At the GGA-PBEsol level, HfNbO4 (space group I-4m2) shows a cell volume per atom of 13.4 Å³/atom.

According to MACE-MPA-0 (machine-learned potential), Ba2Au3Sb3O8 (space group R32) (at 2.5 GPa) has a cell volume per atom of 16.5 Å³/atom.

At the GGA-PBEsol level, Pb3ZnSe4 (space group R-3m, #166) shows a cell volume per atom of 25.7 Å³/atom.

At the PET-OMat-S (machine-learned potential) level, Co9PtNi2 (space group P4/mmm, #123) shows a lowest zone-centre optic mode frequency (negative when imaginary) of 94.68 cm^-1.

At the r²SCAN level, W2C (space group P-31m) (+1.2% biaxial strain in the (10-10) plane) shows a calculated bandgap energy of 0.00 eV. When unstrained W2C (hexagonal) is measured, the band gap is 0 eV (a metal, no gap).

At the DFT-LDA level, In4P3As (space group Amm2, #38) shows a calculated bandgap energy of 0.26 eV.

At the PET-OMAD-S (machine-learned potential) level, AlGa3N4 (space group Cm, #8) (Cm order with 42% unlike pairs) shows a cell volume per atom of 11.2 Å³/atom.

According to PBE+D3(BJ), HgZnNCl (space group P3m1, #156) (remark: doubtful: the cell is unstable against strain in DFT) has an elastic stiffness c11 of -3.84 GPa, an elastic stiffness c12 of 151.5 GPa, an elastic stiffness c13 of 11.04 GPa, an elastic stiffness c33 of 39.14 GPa and an elastic stiffness c44 of -0.67 GPa.

According to r²SCAN, beta-Fe2PO5 (space group I41/amd, #141) (+1.6% uniaxial strain along [001]) has a DOS within ~0.4 eV of EF of 0.131 states/eV per atom, a largest single-site spin moment (m_max) of 3.898 μB, a strain energy of 1.264 meV/atom and a uniaxial stress (+ tensile, − compressive) of 2.523 GPa. When unstrained Fe2PO5 (Pnma) is measured, the ordered moment is 4.22 μB (for Fe, the larger of two iron sites, at 12.1 K).

According to DFT-LDA, Zn2Si2Se3Te3 (space group Cm, #8) has a DOS within ~0.2 eV of EF of 0.293 states/eV per atom.

According to GGA-PBE, Sr2PtSeO6 (space group C2/m, #12) (remark: doubtful: it includes the strain energy of another functional's geometry) has a formation energy per atom of -1.51 eV/atom.

At the GGA-PBE level, Sc2InN3 (space group I4/mmm) (-2.25% uniaxial strain along [001]) shows a strain energy of 5.104 meV/atom and a uniaxial stress (+ tensile, − compressive) of -6.089 GPa.

At the GGA-PBEsol level, La3Se4Br (space group C2/m, #12) shows a CBM effective mass of 0.64 m_0.

According to rVV10, ScGe2SbTe5 (space group P3m1, #156) has a cell volume per atom of 30.7 Å³/atom.

According to GGA-PBEsol, BaCaZrTiO6 (space group F-43m, #216) (on the lattice of BaPbZrTiO6) has a mean nearest-neighbor separation of 2.160 angstrom and a ⟨d⟩ from the Ca site to its 12 NNs of 2.865 angstrom.

According to revTPSS, TiWO5 (space group Pmc21, #26) has a CBM effective mass of 0.99 m_0.

According to GGA-PBEsol, Mg4SnGeSi2N8 (space group P1, #1) (+1% uniaxial strain along [001]) has a hole effective mass (harmonic mean over directions) of 1.706 m_0, a strain energy of 0.666 meV/atom and a uniaxial stress (+ tensile, − compressive) of 1.801 GPa.

At the rigid-ion Morse (force field) level, rutile SnO2 (space group P42/mnm) (remark: without LO-TO splitting) shows a highest optical phonon frequency at Γ of 857 cm^-1. When it is measured, the highest zone-centre phonon is 779.5 cm⁻¹ (rutile, powder, 80 K, Raman spectroscopy).

According to GGA-PBE, Hg5Zn3S7Se (space group P3m1, #156) (-1% biaxial strain in the (11-20) plane) has a cell parameter a of 4.079 angstrom, a c-axis lattice parameter of 27.00 angstrom, a mass density of 6.348 g/cm^3, a mean nearest-neighbor separation of 2.476 angstrom, a shortest S–neighbor distance in the first coordination shell of 2.341 angstrom and a longest S bond length in the first coordination shell of 2.571 angstrom.

According to PET-OMat-S+D3(BJ) (machine-learned potential), Cs2TiF6 (space group P-3m1) (-0.75% biaxial strain in the (0001) plane) has a cell volume per atom of 18.7 Å³/atom. Experiment gives unstrained Cs2TiF6 (P-3m1) a volume of 18.59 Å³/atom (295 K, diffraction).

According to LDA (VWN), TiCoGe (space group P-62m) has a DOS within ~0.2 eV of EF of 0.834 states/eV per atom and a largest single-site spin moment (m_max) of 0.000 μB.

According to EAM (force field), L10 NiFe (space group P4/mmm, #123) (-0.5% biaxial strain in the (001) plane) has a lowest zone-centre optic mode frequency (negative when imaginary) of 371.1 cm^-1.

According to HSE06@PBE, MgZnO2 (space group R-3m) (-3% uniaxial strain along [0001]) has a calculated Eg^dir of 4.914 eV. Experimentally, MgZnO2 (alloy, P63mc) has a band gap of 4.5 eV (film).

At the GFN1-xTB (tight binding) level, InAl2P3 (space group P3m1, #156) (+1.2% shear strain between [0001] and [1-100]) shows a strain energy of 0.289 meV/atom and a tangential stress of 0.325 GPa.

According to SevenNet-l3i5 (machine-learned potential), indium tantalate (InTaO4) (space group Cmc21, #36) has a formation energy per atom of -2.23 eV/atom.

At the optB88-vdW level, HfZr2VO8 (space group I-42m, #121) (remark: doubtful: it includes the strain energy of another functional's geometry) shows a formation energy per atom of -3.49 eV/atom.

According to GGA-PBEsol, Pb2TiSnO6 (space group Pmm2, #25) (+2.25% shear strain between [100] and [001]) has a mean nearest-neighbor separation of 2.025 angstrom, a shortest Pb–neighbor distance in the first coordination shell of 2.439 angstrom and a longest Pb bond length in the first coordination shell of 3.046 angstrom.

According to GGA-PBE, Ti3TaNb4Ru8 (space group P4mm, #99) (at 4 GPa) has a DOS within ~0.4 eV of EF of 0.776 states/eV per atom.

At the vdW-DF-cx level, MgCdSSe (space group P3m1) (-2.4% biaxial strain in the (10-10) plane) shows a strain energy of 6.050 meV/atom and a mean biaxial stress (tension positive) of -1.530 GPa.

According to PBE+D3(BJ), Sn3S5Se (space group P3m1, #156) has a bulk modulus K of 35 GPa.

At the PET-OMat-S (machine-learned potential) level, MnFe2PtNi12 (space group R-3m) shows a formation energy per atom of -0.08 eV/atom.

According to PBE0@PBE, cubic sodium tantalate (space group Pm-3m, #221) (+4.5% shear strain between [110] and [001]) has a calculated bandgap energy of 4.72 eV. In experiments on unstrained NaTaO3 (Pnma), the optical gap is 4.0 eV (at room temperature, from the onset of optical absorption).